Simulation summary

1. tetragonal Rb2NiF4 (I4/mmm, tetragonal), spins up-up-down: GGA-PBEsol net magnetic moment 0.10 μB per atom
2. rutile tin(IV) oxide (P4_2/mnm, tetragonal), -1.5% biaxial strain in the (100) plane: WC mean electron effective mass 0.18 electron masses [measured: unstrained SnO2 (P42/mnm): electron mass 0.3 m_e (density-of-states)]
3. rhombohedral ordered Hg0.6Mg0.4Te (R-3m, rhombohedral): SG4 (remark: doubtful: it includes the strain energy of another functional's geometry) formation energy -0.29 eV per atom
4. Co4IrAl5 (P4/mmm): optB88-vdW (remark: doubtful) density of states within about 0.2 eV of the Fermi level 0.465 states/eV per atom, largest spin moment on one atom 0.003 μB
5. tetragonal Li4PtO4 (I4/m, tetragonal): HSE (remark: doubtful: it relaxed to a cell whose proportions differ from the given one's by over 8%) lowest optical phonon at the zone centre (negative if imaginary) 162.7 cm⁻¹
6. monoclinic In3Ga4P6As (Cm, monoclinic), -1.5% biaxial strain in the (100) plane: r²SCAN longest distance from P to its first shell of neighbours 2.540 Å, strain normal to the (100) plane 0.977 %
7. InBi (P4/nmm), -1.2% biaxial strain in the (100) plane: PET-OMat-S (machine-learned potential) volume 31.2 Å³ per atom [measured: unstrained InBi (P4/nmm): volume 29.88 Å³/atom (diffraction)]
8. trigonal Ag2CuAl3 (P3m1, trigonal): PET-MAD-S 1.6 (machine-learned potential) (remark: without LO-TO splitting) highest zone-center phonon frequency 345 cm⁻¹
9. Fe5Ga (P4/mmm): AM05 (remark: doubtful: it includes the strain energy of another functional's geometry) formation energy -0.03 eV per atom
10. InAl3N3Sb (Cm): r2SCAN+D4+SOC density of states within about 0.2 eV of the Fermi level 0.196 states/eV per atom
11. BiNbO4 (Cmcm): GGA-PBEsol (remark: doubtful) hole mass (harmonic mean over directions) 2.938 m_e
12. hexagonal BaCaNH (P6_3mc, hexagonal), +2.4% uniaxial strain along [0001], other dimensions held: TM energy relative to the unstrained cell 2.392 meV/atom, uniaxial stress, positive in tension 1.728 GPa
13. tetragonal Fe6InSb (P4/mmm, tetragonal), +3.6% biaxial strain in the (001) plane, other dimensions held: HSE computed band gap 0.00 eV
14. PbZn5S5Se (P3m1): HLE17 mean electron effective mass 1.20 electron masses
15. cubic silver tantalate: r²SCAN volume 12.4 Å³ per atom [measured: AgTaO3 (R3c): volume 12.10 Å³/atom (diffraction)]
16. orthorhombic Hf2FeSi (Amm2, orthorhombic): GGA-PBEsol density of states within about 0.2 eV of the Fermi level 0.618 states/eV per atom, mean Fermi velocity 2.742 10⁵ m/s, energy relative to the Cmcm structure 17.10 meV/atom
17. cubic KVCl6 (F-43m, cubic), +2% uniaxial strain along [111]: HSE volume 30.4 Å³ per atom
18. monoclinic TaTi3P4 (C2, monoclinic), at 4 GPa: GGA-PBEsol volume 14.8 Å³ per atom
19. monoclinic ZrScFe7 (Cm, monoclinic): MACE-MPA-0 (machine-learned potential) volume 13.9 Å³ per atom
20. tetragonal Ti2SiGeO8 (I-4m2, tetragonal): GGA-PBEsol hole mass (harmonic mean over directions) 2.000 m_e, shear modulus (Hill average) 91.27 GPa, Young's modulus (Hill average) 241.5 GPa, elastic constant C11 365.3 GPa, elastic constant C12 119.7 GPa
21. hexagonal MgHf4InC2 (P-6m2, hexagonal): PET-OMat-S (machine-learned potential) (remark: without LO-TO splitting) highest zone-center phonon frequency 595 cm⁻¹
22. tetragonal Zr3Pd4As4 (I-42m, tetragonal): GGA-PBEsol hole mass (harmonic mean over directions) 0.364 m_e
23. rhombohedral InGaMgS4 (R3m, rhombohedral): SevenNet-l3i5 (machine-learned potential) bulk modulus 65 GPa
24. hexagonal YAuPb (P6_3/mmc, hexagonal): r2SCAN+rVV10 density of states within about 0.2 eV of the Fermi level 0.560 states/eV per atom